{"formula": "magnesium manganese telluride MgMnTe2", "sg": "Pmn2_1", "xc": "HSEsol", "remark": "not the ground state", "magnetic moment [μ_B/atom]": 1.2}
{"formula": "B2CNi2Pr", "sg": "I4/mmm", "xc": "PBEsol", "magnetic moment [μ_B/atom]": 0.3}
{"formula": "S2Te2VZr", "sg": "P-6m2", "xc": "LDA", "magnetic moment [μ_B/atom]": 0.0}
{"formula": "Re3Fe3Pd2", "sg": "Amm2", "xc": "PBEsol", "magnetic moment [μ_B/atom]": 0.5}
{"formula": "Mn-Cu-Hg-Al compound Mn3Cu3HgAl5", "sg": "P4mm", "xc": "PBE", "magnetic moment [μ_B/atom]": 0.6}
{"formula": "double perovskite La2CrFeO6", "sg": "R-3", "case": "-3% uniaxial strain along [0001], other dimensions held", "xc": "PBE", "remark": "not the ground state; doubtful", "magnetic moment [μ_B/atom]": 0.5}
{"formula": "Co-Ni compound CoNi3", "sg": "P6_3/mmc", "xc": "PBEsol", "magnetic moment [μ_B/atom]": 0.9, "expt.": "Co0.25Ni0.75 (alloy, fcc, Fm-3m): saturation moment per atom = 0.876 μB (298 K)"}
{"formula": "Mn-Co-Pd compound MnCo2Pd5", "sg": "Pm", "xc": "r2SCAN", "magnetic moment [μ_B/atom]": 1.2}
{"formula": "Mn2Sb2Te5", "sg": "P-3m1", "case": "under +4.5% shear between [1-100] and [0001]", "xc": "rev-vdW-DF2", "magnetic moment [μ_B/atom]": 1.1}
{"formula": "SrFe2PbO6", "sg": "P4/mmm", "xc": "PBE", "magnetic moment [μ_B/atom]": 0.7}
{"formula": "Mn-Fe-Co compound MnFeCo", "sg": "P3m1", "case": "under uniaxial strain of +2.4% in the [11-20] direction", "xc": "LDA", "magnetic moment [μ_B/atom]": 0.0}
{"formula": "vanadium platinum silicide VPtSi", "sg": "F-43m", "case": "in the unit cell of VCoSi", "xc": "r2SCAN", "magnetic moment [μ_B/atom]": 0.3}
{"formula": "hafnium zirconium vanadium oxide HfZrV2O8", "sg": "P422", "xc": "PBE", "magnetic moment [μ_B/atom]": 0.2}
{"formula": "CrCuSeTe", "sg": "P3m1", "xc": "r2SCAN", "magnetic moment [μ_B/atom]": 0.8}
{"formula": "F3Mn3O4Sb", "sg": "R3", "xc": "PBE+U", "magnetic moment [μ_B/atom]": 0.0}
{"formula": "Pb2ZrRuO6", "sg": "R3m", "case": "on the lattice of Pb2ZrSnO6", "xc": "LAK", "magnetic moment [μ_B/atom]": 0.2}
{"formula": "MnGaBO4", "sg": "Ccc2", "xc": "PBE+U", "magnetic moment [μ_B/atom]": 0.0}
{"formula": "RhCo4Ni", "sg": "Cm", "case": "+3% biaxial strain in the (001) plane", "xc": "PW91", "magnetic moment [μ_B/atom]": 1.4}
{"formula": "ErPt5", "sg": "P6/mmm", "case": "-0.8% uniaxial strain along [11-20]", "xc": "PBEsol", "magnetic moment [μ_B/atom]": 0.4}
{"formula": "Hf3CrC2N2", "sg": "P4mm", "case": "-0.5% biaxial strain in the (001) plane", "xc": "PBE", "magnetic moment [μ_B/atom]": 0.3}
{"formula": "titanium tantalum oxide TiTaO4", "sg": "Cmmm", "case": "at p = 7.5 GPa", "xc": "LDA+U", "magnetic moment [μ_B/atom]": 0.1}
{"formula": "olivine lithium iron phosphate", "case": "(001) plane strained biaxially by +0.5%", "xc": "LAK", "magnetic moment [μ_B/atom]": 0.6, "expt.": "unstrained LiFePO4 (orthorhombic olivine, Pnma): saturation moment per atom = 0.6286 μB (single crystal, in a saturating field, 5 K, pulsed-field magnetization)"}
{"formula": "Co-Pt-Ni-Al compound CoPtNiAl3", "sg": "Amm2", "xc": "r2SCAN", "magnetic moment [μ_B/atom]": 0.2}
{"formula": "NiAs-type chromium antimonide", "case": "uniaxially strained by +2% along [11-20], zero transverse strain", "xc": "LDA", "magnetic moment [μ_B/atom]": 1.4}